Computed values

With r2SCAN, we obtain for perovskite SrIrO₃ (Pnma, orthorhombic) a K_0 of 189 GPa. In the lab, SrIrO3 (Pnma) shows a bulk modulus of 187.1 GPa.

With r2SCAN, we obtain for ScNiAl₄ (Cmcm, orthorhombic) a K_0 of 107 GPa.

With r2SCAN, we obtain for Sc₅Rh₄Pt (P4/mmm, tetragonal) a K_0 of 151 GPa.

Calculations on Mo₂Rh₃Pt₃ (Pm, monoclinic) with r2SCAN yield a K_0 of 290 GPa.

Calculations on Sc₂MgGaN (P4/mmm, tetragonal) with r2SCAN yield a K_0 of 109 GPa.

Calculations on Fe₃GeC (C2/c, monoclinic) with r2SCAN yield a K_0 of 153 GPa.

Calculations on Hf₃AuN (Cmcm, orthorhombic) with r2SCAN yield a K_0 of 184 GPa.

With r2SCAN, we obtain for Sc₃RhPd₂Sn₃ (P6̄2m, hexagonal) a K_0 of 120 GPa.